Calculated properties

## KNa₂Au₃SbP (space group R3m)
HSE06 results
computed minimum direct band gap: 1.034 eV

## Ge₅SnS₄Se₂ (space group P3̄m1)
PET-OMAD-S (machine-learned potential) results
remark: without LO-TO splitting
highest phonon wavenumber at q = 0 (without LO–TO splitting): 234 cm⁻¹

## Zr3TaV4Ge4 (space group I4mm)
HSE06 results
formation energy from the elements: -0.75 eV/atom

## MnAuF₆ (space group R3̄)
CHGNet 0.3.0 (machine-learned potential) results
lowest q = 0 optical phonon frequency ν_opt (minus sign if imaginary): 78.16 cm⁻¹

## SrCa2N2 (space group P-3m1)
SevenNet-0 (machine-learned potential) results
Voigt–Reuss–Hill shear modulus: 29.31 GPa
Young's modulus (Voigt–Reuss–Hill average): 77.38 GPa
second-order elastic constant C11: 124.9 GPa
second-order elastic constant C12: 61.01 GPa
second-order elastic constant C13: 55.83 GPa
second-order elastic constant C33: 75.67 GPa

## Ga₄Al₂N₄SbP (space group Cm)
N12 results
remark: doubtful: the cell and its end members may not have kept one structure
Ga₂AlN₂P–Ga₂AlN₂Sb mixing energy (Imm2 endmembers as reference): 58.69 meV/atom

## Cd₃PBrI₂ (space group Pm)
mTASK results
computed bandgap energy: 2.88 eV

## NiAuSn2 (space group P-3m1)
r²SCAN results
average DOS within approximately ±0.2 eV of the Fermi level: 0.425 states/eV per atom
average electron speed at the Fermi level: 7.734 10⁵ m/s
polarization-averaged intraband plasma energy: 6.439 eV
in-plane Drude plasma frequency: 7.048 eV
ħω_p,c: 5.001 eV
ρ_0λ averaged over transport directions: 10.53 10⁻¹⁶ Ω m²

## Au3VSe4 (space group P-43m), +1.5% biaxial strain in the (110) plane
r2SCAN+rVV10 results
strain energy: 1.973 meV/atom
mean in-plane stress (negative in compression): 0.792 GPa

## LaZnSi (space group P63/mmc)
HSE06 results
formation energy from the elements: -0.72 eV/atom

## Na3LuI6 (space group R3)
PET-MAD-S 1.6+D3(BJ) (machine-learned potential) results
bulk modulus K: 17 GPa

## KNaSnF6 (space group P312)
r²SCAN results
remark: without LO-TO splitting
highest phonon wavenumber at q = 0 (without LO–TO splitting): 561 cm⁻¹

## ZrPtPdZn (space group I-4m2)
HISS results
average DOS within approximately ±0.2 eV of the Fermi level: 0.168 states/eV per atom
average electron speed at the Fermi level: 3.429 10⁵ m/s

## MgPt₅P (space group P4/mmm)
HSE06 results
computed bandgap energy: 0.00 eV

## Sc₂GeMoO₈ (space group I4̄)
HSE03+SOC results
computed minimum direct band gap: 3.760 eV

## AuZn₅ (space group P6̄2m), at 10 gigapascals
GGA-PBEsol results
average DOS within approximately ±0.2 eV of the Fermi level: 0.154 states/eV per atom

## BaAgAu₂Zn (space group I4̄m2)
GGA-PBEsol results
mean atomic volume: 22.8 Å3/atom

## Li₃Cl₂At (space group Imm2), under biaxial strain of -2.4% in the (001) plane
r²SCAN results
lowest q = 0 optical phonon frequency ν_opt (minus sign if imaginary): 55.09 cm⁻¹
average ε_∞: 2.911
isotropically averaged refractive index n(λ → ∞): 1.706

## cesium bismuth bromide (space group P3̄m1)
DD-r2SCANH results
computed minimum direct band gap: 4.359 eV
experiment: band gap = 2.5 eV

## Cd₂YSi₂ (space group I4/mmm)
MS1 results
mean atomic volume: 20.6 Å3/atom

## Ga₂Al₂N₃P (space group Cmm2), under biaxial strain of +1% in the (001) plane
HSE06 results
computed bandgap energy: 0.93 eV

## Mg₂AgZn₂Hg (space group C2/m), under biaxial strain of +2.25% in the (001) plane
WC results
remark: without LO-TO splitting
highest phonon wavenumber at q = 0 (without LO–TO splitting): 276 cm⁻¹

## FeIn₃ (space group P4₂/mnm), keeping the RuIn₃ lattice
HISS results
average DOS within approximately ±0.4 eV of the Fermi level: 0.302 states/eV per atom
spin polarisation in the vicinity of the Fermi level: 18.41 %
highest spin moment of any atom: 2.871 μ_B

## YAgS2 (space group P2/m)
LDA results
electron effective mass m*: 0.50 m_e

## ZnO (space group F-43m), +2.4% uniaxial strain along [001], other dimensions held
GGA-PBEsol results
remark: without LO-TO splitting
highest phonon wavenumber at q = 0 (without LO–TO splitting): 373 cm⁻¹
experiment: unstrained ZnO (P63mc): highest zone-centre phonon = 551.7 cm⁻¹ (single crystal, 10 K, inelastic neutron scattering)

## Sn3Ge2SiN8 (space group R3m), at 3 GPa
r²SCAN results
unit cell dimension a: 6.030 Å
lattice parameter c: 14.74 Å
calculated density: 6.884 g/cm3
mean nearest-neighbour (NN) spacing: 1.920 Å
smallest first-neighbour distance of nitrogen: 1.776 Å
maximum distance from N to its first-shell neighbors: 2.135 Å

## CaRh₄P₃ (space group P4/mmm)
HSE06 results
remark: doubtful: it includes the strain energy of another functional's geometry
formation energy from the elements: -1.10 eV/atom

## CaMgSe₂ (space group R3m)
PET-MAD-S 1.6 (machine-learned potential) results
Voigt–Reuss–Hill shear modulus: 34.35 GPa
Young's modulus (Voigt–Reuss–Hill average): 85.14 GPa
energy relative to the R3̄m phase: 77.87 meV/atom
Voigt-Reuss-Hill Poisson ratio ν_VRH: 0.239
polycrystalline longitudinal sound velocity: 5.041 km/s
polycrystalline transverse sound velocity: 2.951 km/s

## NiGa2S4 (space group C2/m), -3% uniaxial strain along [010]
optB88-vdW+U results
highest spin moment of any atom: 1.575 μ_B

## AgAlSTe (space group I2₁2₁2₁)
r²SCAN results
formation energy from the elements: -0.64 eV/atom

## InGaNSb (space group Pmn2₁)
optPBE-vdW results
average DOS within approximately ±0.2 eV of the Fermi level: 0.182 states/eV per atom

## gallium sesquisulfide (space group Imm2)
GGA-PBEsol results
mean atomic volume: 21.3 Å3/atom
experiment: Ga2S3 (Cc): volume = 21.34 Å³/atom (294 K, diffraction)